DFT results

At the optB86b-vdW level, CsGaCl4 (cesium gallium chloride) [Cc] shows a formation energy from the elements of -1.72 eV atom⁻¹. According to r²SCAN, Cs2SiTe3 [C2/m] has a total magnetic moment per atom of 0.00 μB per atom. At the r²SCAN level, ordered Mg0.4Zn0.6S [C2] shows a formation energy from the elements of -1.24 eV atom⁻¹. According to r²SCAN, LiCuFe2S4 (lithium copper iron sulfide) [I-4] has a largest site-resolved magnetic moment of 3.41 μ_B, a magnetization of 0.00 T and a FM stabilisation energy against the most favourable competing order of -456 meV per magnetic atom. At the r²SCAN level, C14 Laves phase LuOs2 shows a V/N of 17.3 Å³/atom. According to r²SCAN, MnRu2 [Pnma] has a V/N of 13.4 Å³/atom. According to GGA-PBE, ZrIr intermetallic [Pnma] has a shear modulus G of 53.3 GPa and a Young modulus of 145 GPa. At the r²SCAN level, Chevrel phase CdMo6Se8 shows a formation energy from the elements of -0.60 eV atom⁻¹. According to r²SCAN+U, with Eu²⁺ and U = 5 eV, Eu3(PO4)2 [P-3m1] has a r2SCAN+U energy of the lowest unoccupied 4f state of 13.0 eV and a highest filled 4f level in r2SCAN+U of 2.5 eV. According to an optimally tuned hybrid with spin-orbit coupling, BaTaO2N [Pmc21] has a theoretical VBM–CBM gap of 2.68 eV. In the lab, BaTaO2N (cubic perovskite, Pm-3m) shows a band gap of 1.7 eV (powder, UV-vis diffuse reflectance). According to PBEsol+U+V (U and V by linear response), Ba2Fe2O5 [I4/mmm] (element: Fe) has a highest PBEsol+U+V on-site magnetic moment of 3.58 μ_B. At the r²SCAN level, Hg6Ge3Se11 [P1] shows a V/N of 28.7 Å³/atom. According to r²SCAN+D4, ScTa4C3F [P-3m1] has a V/N of 12.9 Å³/atom. According to r²SCAN, Tl2Fe3S4 (thallium iron sulfide) [Ibam] has a total magnetic moment per atom of 0.00 μB per atom. According to r²SCAN, BaZrO3 (barium zirconium oxide) [P63/mmc] has a theoretical direct band gap of 3.67 eV. Experiment gives BaZrO3 (cubic perovskite, Pm-3m) a smallest direct gap of 5.3 eV (Γ-Γ). At the GGA-PBEsol level, Ag2RaGeS4 [I222] shows a total magnetic moment per atom of 0.00 μB per atom. According to rev-vdW-DF2, NaGe2Cl5 [C2] has a total magnetic moment per atom of 0.00 μB per atom. According to GGA-PBE, CsMg2F5 (cesium magnesium fluoride) [I41md] has a total magnetic moment per atom of 0.00 μB per atom. At the r²SCAN level, LaAu intermetallic [Pnma] shows a shear modulus G of 18 GPa and a Young modulus of 51 GPa. According to r²SCAN, Ag2BaSnSe4 (silver barium tin selenide) [I222] has a total magnetic moment per atom of 0.00 μB per atom. According to GGA-PBE, Ag3SrNb3O10 (silver strontium niobium oxide) [Fmm2] has a density ρ of 5.86 g cm⁻³, a formation energy ΔEcp relative to the most competing phases of 57 meV/atom and a cohesive energy per atom of 5.65 eV atom⁻¹. According to r²SCAN with spin-orbit coupling, Li2SiF6 [P312] has a r2SCAN spin splitting at the valence band maximum of 2 meV, a CB-edge spin splitting Δc from r2SCAN of 0.000 meV, a Rashba parameter at the conduction band minimum (r2SCAN) of 0.00 eV Å and a valley splitting at the valence band maximum (r2SCAN) of 2 meV. According to r²SCAN, NaEuTiO4 (sodium europium titanium oxide) [Cmcm] has a formation energy from the elements of -2.96 eV atom⁻¹. According to r²SCAN, alpha-MoCl3 [C2/m] has a dominant hopping parameter t for the frontier d bands of 0.278 eV, a spread of the on-site energies of the frontier d orbitals of 0.09 eV, a bandwidth W of the frontier d states of 1.23 eV and a dimensionality of the network of ions linked by large transfer integrals of 2.